Simulation summary

formula; symmetry; system; functional; remark; calculated bandgap [eV]; experiment
GeSi2N4; I-42d; -; HSE06@PBE; -; 4.6; -
orthorhombic tridymite (silica); C2221; (110) surface, 13.1 Å thin film; DFT (PBEsol); -; 1.6; bulk SiO2 (phase not stated): band gap 9.0 eV (300 K)
CoNiBr4; C2/m; -; rev-vdW-DF2; -; 0.0; -
antimony telluride; R-3m; 2D sheet, 2 ML; HSE06+D3(BJ); -; 0.6; bulk Sb2Te3 (R-3m): band gap 0.28 eV
CdMgTe2(11-20) surface; P3m1; 6.9 Å thin film; HSE06@PBE; -; 2.9; -
CdZnSe2; P-4m2; -; DFT (PBE); -; 0.7; CdZnSe2 (alloy, F-43m): band gap 2.1 eV (experimental value quoted from Adachi's 2009 compilation)
RuCoSi4(110) surface; C2/m; 3.6 Å thin film; DFT (r2SCAN); -; 0.0; -
SrCd2As2; P-3m1; -; DFT (PBE); doubtful: the gap is so narrow that the bands may be crossed or inverted; 0.1; -